Simulation summary

Compound; Space group; Case; Functional; Remark; Result; measured
SnGeSi₂N₄; #82; at 8 GPa; r²SCAN; -; "lattice constant a 5.135 Å; lattice constant c 7.300 Å; density 5.236 g/cm³; mean distance to the nearest neighbour 1.902 Å; mean distance from the Sn site to its 4 nearest neighbours 2.475 Å"; -
rock-salt MoN; -; -; optB88-vdW; -; volume 10.3 Å³ per atom; MoN (P63mc): volume 10.01 Å³/atom (diffraction)
Sr2ZrTiO6; Pmm2; at 6 GPa; PET-OMat-S (machine-learned potential); -; volume 13.1 Å³ per atom; -
hafnium zirconium tin oxide HfZrSnO₆; #156; at 2.5 GPa; GGA-PBE; -; hole mass (harmonic mean over directions) 0.992 m_e; -
zinc gallium aluminum oxide Zn₂GaAl₃O₈; #8; -; HSE06@PBE; -; theoretical smallest direct gap 4.276 eV; -
SiCl3; C2/m; +2.25% shear strain between [010] and [100]; LDA; without LO-TO splitting; top optical phonon 619 cm⁻¹; -
K6SbPTe8; Amm2; -; PET-OMat-S (machine-learned potential); -; energy of formation -0.64 eV per atom; -
CsCl-type LiAu; -; -; GGA-PBE; -; "density of states within about 0.2 eV of the Fermi level 0.240 states/eV per atom; mean Fermi velocity 11.07 10⁵ m/s"; -